## NbMoSe4 (R3m), 2 + 2 superlattice
r2SCAN+D3(BJ) results
DOS within ~0.4 eV of EF: 0.378 states/eV per atom

## TaTiW2 (Pmma), 4 + 4 superlattice
DFT (r2SCAN) results
volumetric mass density: 15.10 g/cc
average distance from each atom to its closest neighbor: 2.748 Å
unit cell dimension a: 4.531 Å
unit cell dimension b: 3.210 Å
lattice parameter c: 18.05 Å
avg. distance from Ti to its 8 NNs: 2.756 Å

## Nb4FeCu (P4/nbm), 1 + 1 superlattice
DFT (r2SCAN) results
volumetric mass density: 8.636 g/cc
average distance from each atom to its closest neighbor: 2.577 Å
unit cell dimension a: 6.159 Å
lattice parameter c: 4.977 Å
avg. distance from Fe to its 10 NNs: 2.595 Å
avg. distance from Cu to its 10 NNs: 2.611 Å

## ScGaInAlN4 (P1), 2 + 2 superlattice
hybrid DFT (HSE06) results
median energy of optical transitions: 7.677 eV

## CdBr2, sheet, two layers, parallel, Br over a deeper Br
HSE06@PBE results
calculated band-gap energy: 4.2 eV

## AgAu (P4/mmm), 3 + 3 superlattice
DFT (r2SCAN) results
volume per atom: 18 Å³ per atom

## VTe2 (P-3m1)
DFT (LDA) results
DOS within ~0.4 eV of EF: 0.761 states/eV per atom
highest spin moment of any atom: 0.000 μ_B
spin polarization ratio near the Fermi energy: 38.42 %

## MoAu3 (I4/mmm)
DFT-PBEsol results
DOS within ~0.4 eV of EF: 0.844 states/eV per atom
spin polarization ratio near the Fermi energy: 21.13 %
highest spin moment of any atom: 0.761 μ_B

## Li4SiGeTe6 (Pmm2), 1 + 1 superlattice
TPSS results
volume per atom: 30 Å³ per atom

## wurtzite CdTe (P63mc)
hybrid DFT (HSE06) results
calculated band-gap energy: 1.6 eV
measured: CdTe (P63mc): band gap 1.47 eV (film, UV-Vis absorption)

## Ag2ScAlO4 (P2/c), 2 + 2 superlattice
DFT (r2SCAN) results
direction-averaged hole mass mh (harmonic mean): 1.624 m_e

## TaCo2 (Fd-3m)
MS-B86bl results
net spin moment: 0.2 Bohr magnetons per atom

## Ca2Ni3CuSiGe (P3m1), 1 + 1 superlattice
DFT-PBEsol results
volume per atom: 17 Å³ per atom

## Hg2Ge2SeS (Pmm2), 1 + 1 superlattice
PET-OMAD-S+D3(BJ) (machine-learned potential) results
volume per atom: 22 Å³ per atom

## MnCoFe2 (P4/mmm), 4 + 4 superlattice
DFT-PBEsol results
DOS within ~0.4 eV of EF: 1.118 states/eV per atom
spin polarization ratio near the Fermi energy: 5.14 %
highest spin moment of any atom: 2.694 μ_B

## La2Cu2Zn4SiGe (Pmm2), 1 + 1 superlattice
PET-OMat-S (machine-learned potential) results
incompressibility: 81 GPa

## Ni2AgPb (I4/mmm)
DFT-PBEsol results
enthalpy of formation: 0.2 eV/atom

## ordered TiI2.5Br0.5 (Amm2)
rev-vdW-DF2 results
DOS within ~0.4 eV of EF: 0.917 states/eV per atom

## Li2MnBr2Cl2 (Cmmm), 1 + 1 superlattice
SevenNet-l3i5 (machine-learned potential) results
GH: 11.90 GPa
E_Hill: 29.67 GPa
maximum zone-centre vibrational frequency of the computational cell: 282.5 cm-1
Poisson's ratio (Hill): 0.246
aggregate compressional wave velocity VP: 3.355 km s⁻¹
aggregate shear-wave velocity VS: 1.946 km s⁻¹

## HfIn3 (I4/mmm)
PET-OMat-S (machine-learned potential) results
incompressibility: 79 GPa

## Nb2Co3Ru (R-3m)
DFT-PBEsol results
DOS within ~0.4 eV of EF: 1.451 states/eV per atom
GH: 117.4 GPa
E_Hill: 307.0 GPa
stiffness matrix element C11: 432.6 GPa
stiffness matrix element C12: 178.5 GPa
stiffness matrix element C13: 184.6 GPa

## cubic CaGeO3 perovskite (Pm-3m)
SCAN results
remark: doubtful
direction-averaged hole mass mh (harmonic mean): 0.933 m_e

## MgZnC (P4/mmm), 2 + 2 superlattice
DFT (r2SCAN) results
strong-absorption edge at α = 10 × 10⁴ cm⁻¹: 2.294 eV
reflectivity at 589 nm: 30.63 %
589 nm refractive index: 3.438
absorption index k at 589 nm: 0.359
193 nm refractive index: 2.162
absorption index k at 193 nm: 2.593

## SrMg2CuIn (I4mm)
MACE-MPA-0 (machine-learned potential) results
stiffness matrix element C44: 23.15 GPa
maximum zone-centre vibrational frequency of the computational cell: 210.9 cm-1
Poisson's ratio (Hill): 0.324
aggregate compressional wave velocity VP: 3.588 km s⁻¹
aggregate shear-wave velocity VS: 1.830 km s⁻¹
elastic-constant Debye temperature TD: 207.2 K